Calculated properties

Compound & Symmetry & Case & measured & Functional & Remark & Result \\
\hline
thallium indium bromide Tl4InBr5 & I4/m & (110)-oriented surface, t_film = 14.6 Å & - & HSE06 & - & theoretical direct gap E_g,dir 2.855 eV \\
lutetium palladium silicide LuPd2Si2 & I4/mmm & Pt_Pd, 1 in every 10 substituted & - & HSE06 & - & D(E) averaged from about 0.4 eV below to about 0.4 eV above E_F 0.364 states/eV per atom \\
LaYP2 & P4/mmm & neutral P vacancy (next to 2 La and 4 Y), 32-atom cell, from the pure elements & - & N12 & doubtful: it includes the strain energy of another functional's geometry & defect formation energy 2.69 eV \\
Y2AgZn4Al3 & P-4m2 & neutral Zn vacancy (site 3 of 3), 30-atom cell, from the pure elements & - & LDA & doubtful: it includes the strain energy of another functional's geometry & defect formation energy 1.30 eV \\
scandium tin telluride Sc5SnTe5 & C2/m & - & - & PBEsol & - & D(E) averaged from about 0.4 eV below to about 0.4 eV above E_F 0.304 states/eV per atom; G_H 35.09 GPa; VRH Young's modulus 86.99 GPa; Poisson's ratio ν_H in the Hill approximation 0.239; polycrystalline longitudinal elastic wave velocity v_l 4.257 km/s; isotropic aggregate V_S 2.492 km/s \\
Ta4Mo & - & (100) film, about 11 Å thick ({210} on the underlying cubic axes) & - & HISS & - & theoretical band-gap energy 0.00 eV \\
Sc2ZrZn intermetallic & P4/mmm & (110)-oriented surface, t_film = 9.0 Å & - & HISS & doubtful: it includes the strain energy of another functional's geometry & specific surface energy 1.30 J/m^2 \\
Mo2Ni intermetallic & I4/mcm & (101)-oriented surface, t_film = 3.7 Å & - & MACE-MPA-0 (machine-learned potential) & - & specific surface energy 2.42 J/m^2 \\
rock-salt ScS & Fm-3m & Mg substituting for Sc, 1 in 16 & - & r2SCAN & - & lattice parameter a 5.212 Å; mean distance between the dopant and its 6 nearest neighbours 2.566 Å; volume change per atom 0.161 % \\
cesium sodium vanadium oxide Cs2NaVO4 & P21/m & Cs_Na (q = 0), 32 atoms per supercell & - & r2SCAN & - & mean outward displacement of first-shell atoms from the defect site 0.318 Å; displacement d_max of the most displaced host atom 0.869 Å \\
Pd8ZnIn2 intermetallic & C2/m & (110)-oriented surface, t_film = 7.8 Å & - & HSE06 & doubtful: it includes the strain energy of another functional's geometry & specific surface energy 1.41 J/m^2 \\
Y6Zn5Sn intermetallic & Immm & Sc_Y (next to 1 Sn, 6 Y and 7 Zn), doped with 8.33% scandium & - & r2SCAN & - & lattice parameter a 5.061 Å; b 7.165 Å; c lattice constant 15.21 Å; mean distance between the dopant and its 14 nearest neighbours 3.238 Å; volume change per atom -1.486 % \\
scandium zirconium nitride Sc2ZrN3 & - & slab model of the (001) surface, ~10 Å thick ({110} of the parent cubic lattice), outermost Sc replaced by Al & - & HSE06 & - & work function 4.40 eV \\
sodium magnesium tin selenide Na2MgSnSe4 & I-4 & - & - & PET-OMAD-S (machine-learned potential) & - & stiffness matrix element C11 55.74 GPa; stiffness matrix element C12 20.28 GPa; stiffness matrix element C13 21.15 GPa; stiffness matrix element C33 16.50 GPa; stiffness matrix element C44 12.28 GPa \\
MoGe2O6 & C2/c & (001) surface, 7.9 Å film & - & r2SCAN & - & mean NN distance 1.764 Å; slab thickness between the outermost nuclei 7.460 Å; shortest nearest-neighbor distance 1.692 Å \\
calcium copper silicide Ca2Cu2Si & C2/c & - & - & HSE06 & - & D(E) averaged from about 0.2 eV below to about 0.2 eV above E_F 0.187 states/eV per atom \\
BaSrPd2Pb6 intermetallic & Amm2 & - & - & HSE06 & - & formation energy from the elements -0.53 eV/atom \\
HfZr6In intermetallic & P-6m2 & - & - & PBEsol & - & D(E) averaged from about 0.4 eV below to about 0.4 eV above E_F 0.999 states/eV per atom \\
Ir3RhIn4 intermetallic & I4/mmm & - & - & mTASK & - & D(E) averaged from about 0.2 eV below to about 0.2 eV above E_F 0.431 states/eV per atom \\
AgSO4 & P-1 & neutral O vacancy (site 4 of 4), 36-atom cell, from the pure elements & - & HSE06 & doubtful: it includes the strain energy of another functional's geometry & defect formation energy 0.90 eV \\
YRhBi2 intermetallic & C2/m & Au_Rh, 1 in every 8 substituted & - & r2SCAN & doubtful: the cells may differ in a second way, such as a distortion that only some of them made, so their differences needn't come from the stated change & energy of substitution 0.27 eV \\
Zr8In2C3N3 & P-3m1 & V_In (q = 0), 48 atoms per supercell & - & HSE06 & - & D(E) averaged from about 0.4 eV below to about 0.4 eV above E_F 0.281 states/eV per atom \\
calcium magnesium sulfide CaMgS2 & Cmcm & (001)-oriented surface, t_film = 8.2 Å & - & HISS & - & theoretical band-gap energy 4.60 eV \\
strontium lanthanum iridium germanide SrLaIr2Ge4 & Amm2 & (010)-oriented surface, t_film = 11.0 Å & - & HSE06 & - & theoretical band-gap energy 0.00 eV \\
niobium palladium telluride NbPdTe2 & P21/c & two-dimensional crystal, thickness 1 layer & - & rVV10 & - & cleavage energy 0.49 J/m^2 \\
hafnium aluminum nitride Hf5Al2N3 & R-3m & C_i (q = 0), 40-atom cell, μ_i = μ_i(pure element) & - & OFR2 & doubtful: it includes the strain energy of another functional's geometry & defect formation energy 0.64 eV \\
ZrGa2-type TiAl2 & - & Ag_Ti, doped with 8.33% silver & - & r2SCAN & - & D(E) averaged from about 0.4 eV below to about 0.4 eV above E_F 0.451 states/eV per atom \\
BeCdSe2 & Pna21 & (100) surface, 16.8 Å film & - & TASK & - & E_vac − E_VBM 6.10 eV \\
Ruddlesden-Popper Sr2TiO4 & I4/mmm & (001) surface, 18.8 Å film & bulk Sr2TiO4 (I4/mmm): band gap 3.25 eV (powder, photoelectrochemical photocurrent spectrum) & HSEsol & - & theoretical band-gap energy 3.49 eV \\
PdGeSe3 & C2/m & - & - & r2SCAN+rVV10 & - & average nearest-neighbor distance around Ge (CN = 4) 2.376 Å \\
Cd4STe3 & Pmm2 & Sb_Cd (next to 4 Te), 1 in every 16 substituted & - & r2SCAN & doubtful & energy of substitution 2.66 eV \\
Y6GaSn2 intermetallic & P-62m & - & - & LDA & - & D(E) averaged from about 0.4 eV below to about 0.4 eV above E_F 1.385 states/eV per atom \\